Computed values

* cubic SnAlZr6C2 (#225): MACE-MPA-0 (machine-learned potential) (remark: without LO-TO splitting) highest-frequency Γ mode without LO–TO splitting 410 cm^-1
* CaRhPdGe2 (I-4m2): PET-OMat-S (machine-learned potential) G_VRH 32.18 GPa, aggregate Young's modulus Y (VRH) 86.12 GPa, single-crystal elastic constant C11 124.5 GPa, single-crystal elastic constant C12 53.27 GPa, single-crystal elastic constant C13 78.34 GPa, single-crystal elastic constant C33 141.4 GPa
* trigonal Mg4S2SeTe (#156), ε_biax = +2% in the (0001) plane: HSE06@PBE computed min. direct gap 2.385 eV
* rhombohedral Al3In5As4Sb4 (#160): PBEsol+D3(BJ) (remark: doubtful: it includes the strain energy of another functional's geometry) E_f -0.06 eV/atom
* tetragonal Co4FeNi5 (#123), cell parameters taken from Mn5FeCo4: PBEsol mean nearest-neighbour distance 2.418 angstrom, average Ni-site bond length (first coordination sphere) 2.516 angstrom
* HfWNbC3 (P3m1), on the lattice of TiWNbC3: HSE06 electronic DOS in a window of about ±0.2 eV centered on the Fermi energy 0.243 states/eV per atom
* tetragonal HgCd2ZnS4 (#121): HSE06 computed min. direct gap 1.863 eV, median of the energy distribution of optical transitions 6.878 eV
* hexagonal SnKSb (#186): PBEsol average volume per atom 35.9 Å³ per atom; vs experiment: volume = 35.89 Å³/atom (diffraction)
* tetragonal InPd4Mn3 (#139), at 8 GPa: PBEsol (remark: not the ground state) average volume per atom 14.3 Å³ per atom
* rhombohedral Sn2SrSb2 (#166): LAK E_f -0.40 eV/atom
* trigonal Sn2CuNi8Pd (#156): HISS computed Eg 0.00 eV
* WMoS4 (Pmma): rev-vdW-DF2 relative energy taking the P-6m2 atomic ordering with 0% unlike-species pairs as zero -2.225 meV per atom
* rhombohedral Rh3IrZr2 (#166): N12 (remark: doubtful: it includes the strain energy of another functional's geometry) E_f -0.63 eV/atom
* wurtzite InP (P63mc), -2.4% biaxial strain in the (10-10) plane: Vashishta (force field) average volume per atom 25.1 Å³ per atom; vs experiment: unstrained InP (F-43m): volume = 25.41 Å³/atom (diffraction)
* orthorhombic LuYSi2 (#38): HSE06 (remark: without LO-TO splitting) highest-frequency Γ mode without LO–TO splitting 359 cm^-1
* C4H4TlI3N2 (P-1), at 2 GPa: PET-OMat-S+D3(BJ) (machine-learned potential) average volume per atom 17.5 Å³ per atom
* tetragonal Fe6SiGe (#123), moments aligned ferromagnetically: PBEsol electronic DOS in a window of about ±0.2 eV centered on the Fermi energy 0.792 states/eV per atom, spin polarization near the Fermi level -10.85 %, maximum spin magnetic moment on a single atom 2.545 μB
* monoclinic Ag5Te2Se (#15), ε_biax = +2.4% in the (001) plane: r2SCAN average volume per atom 27.1 Å³ per atom
* Hf3S2SeTe3 (R3): r2SCAN+D3(BJ) average volume per atom 26.9 Å³ per atom
* AgAl3Bi2Se2 (P-4m2), at 2 GPa: sX-LDA (remark: doubtful: the gap is so narrow that the bands may be crossed or inverted) computed Eg 0.14 eV
* orthorhombic Ta5Zr3N8 (#38): r2SCAN E_f -1.45 eV/atom
* monoclinic C4H4N8O2 (#14), under uniaxial strain of +1.2% in the [001] direction: HSE06+D3 computed Eg 3.51 eV
* orthorhombic C2N2Te (#64): rVV10 me* 1.09 m_e
* triclinic C22H24S2 (#2): rVV10 average volume per atom 9.1 Å³ per atom; vs experiment: volume = 9.79 Å³/atom (300 K, diffraction)